First-principles data

Ag1 Cu1 Se1 in P4/nmm, No. 129, +0.5% uniaxial strain along [110] by GGA-PBEsol -> atomic volume 16.9 Å³ per atom; vs experiment: unstrained Ag1 Cu1 Se1 (Pmmn): volume 17.57 Å³/atom (diffraction)
Co4 Fe2 In1 Si1 in R-3m, No. 166, +1% biaxial strain in the (0001) plane by MACE-MPA-0 (machine-learned potential) -> atomic volume 12.3 Å³ per atom
Ti3WIrCu5 in Amm2, at 8 GPa by DFT-LDA -> electronic DOS in a window of about ±0.2 eV centered on the Fermi energy 0.636 states/eV per atom
Mn1 O7 Sb2 Zn1 in C2, No. 5, +1.6% uniaxial strain along [010], other dimensions held by DFT-LDA -> magnetic moment 0.45 μ_B/atom
B1 N1 in F-43m, No. 216, -1% biaxial strain in the (001) plane by GW (G0W0@PBE) -> calculated smallest direct gap 10.98 eV; vs experiment: B1 N1 (hexagonal (layered), P63/mmc): smallest direct gap 6.42 eV (film, 300 K, photocurrent excitation spectroscopy)
Mo2Ir in Fm-3m, at 3 GPa by DFT-LDA -> atomic volume 17.3 Å³ per atom
hexagonal Na3Sb, -1.2% biaxial strain in the (11-20) plane by HSE06@PBE -> calculated energy gap 1.10 eV; vs experiment: Na3Sb (hexagonal, Na3As type, P63/mmc): band gap 1.1 eV (n-type)
Ga6 N5 P1 in P3m1, No. 156 by PET-OMat-S (machine-learned potential) -> formation energy from the elements -0.37 eV atom⁻¹
C15 ScAl2 in Fd-3m, at 5 GPa by GGA-PBEsol (remark: without LO-TO splitting) -> highest-frequency Γ mode without LO–TO splitting 512 1/cm
Au1 Cu1 Sn2 in P3m1, No. 156, +2% uniaxial strain along [0001], other dimensions held by r²SCAN -> mean nearest-neighbour distance 2.693 Å, d_min(Sn–first shell) 2.745 Å, largest Sn–ligand distance in the first coordination shell 2.867 Å
HfSn3O8 in P2/m by GGA-PBE -> formation energy from the elements -2.12 eV atom⁻¹
Al1 N1 in F-43m, No. 216, at 3 GPa by optB88-vdW -> mh* (harmonic average over directions) 1.080 m₀
HfMo2TiO8 in P2/m by r²SCAN -> a-axis length 4.679 Å, b-axis lattice constant 3.144 Å, unit cell dimension c 9.355 Å, theoretical density 6.591 g/cm³, mean nearest-neighbour distance 2.001 Å, β angle of the conventional unit cell 90.20 deg
Cd5 S2 Se2 Te1 in I-4m2, No. 119 by PBEsol+D3 -> softest optical mode frequency at q = 0 (negative if unstable) 20.21 1/cm
In1 Na1 O1 in P4/mmm, No. 123, +0.75% biaxial strain in the (110) plane by GGA-PBEsol -> calculated energy gap 0.00 eV
S4 Sn1 Zr1 in P-3m1, No. 164 by PET-OMat-S+D3(BJ) (machine-learned potential) -> atomic volume 22.2 Å³ per atom